Computed values

Crystal & Space group & System & Theory & V/N [Å3/atom] & lab value \\
\hline
MnWP$_2$ & P-6m2 & at p = 3 GPa & DFT (PBEsol) & 13.0 & - \\
GaAlP2 & P3m1 & - & PET-OMAD-S (machine-learned potential) & 20.3 & - \\
DyTaO$_4$ & P2/c & (010) biaxial strain, ε = -1% & DFT (PBEsol) & 12.1 & unstrained DyTaO4 (P2/c): volume 12.36 Å³/atom (diffraction) \\
antimonselite (Sb$_2$Se$_3$) & - & (100) biaxial strain, ε = +3% & MACE-MPA-0+D3(BJ) (machine-learned potential) & 28.2 & unstrained Sb2Se3 (Pnma): volume 27.09 Å³/atom (diffraction) \\
Si$_6$Ge$_5$Sn & P3m1 & -2% strain applied along the [0001] axis & PET-OMat-S (machine-learned potential) & 22.6 & - \\
MgS & P6$_3$mc & (0001) biaxial strain, ε = -1.2% & PET-OMAD-S+D3(BJ) (machine-learned potential) & 21.6 & unstrained MgS (Fm-3m): volume 17.61 Å³/atom (diffraction) \\
LaYSc$_2$O$_6$ & R32 & - & SevenNet-l3i5+D3(BJ) (machine-learned potential) & 12.9 & - \\
Ru4GeSi3 & R3 & +1.5% biaxial strain in the (0001) plane & DFT (PBEsol) & 13.5 & - \\
B1 NaBr & - & (001) biaxial strain, ε = -3.6% & AM05 & 25.5 & unstrained NaBr (Fm-3m): volume 26.65 Å³/atom (305 K, diffraction) \\
Na$_4$AsI & I4/mmm & - & revTPSS & 31.9 & - \\
YFe$_3$ & R-3m & (0001) biaxial strain, ε = -0.8% & SevenNet-l3i5 (machine-learned potential) & 15.3 & - \\
α-NbPd$_3$ & - & (100) biaxial strain, ε = +1.2% & DFT (PBE) & 15.8 & unstrained NbPd3 (I4/mmm): volume 14.90 Å³/atom (diffraction) \\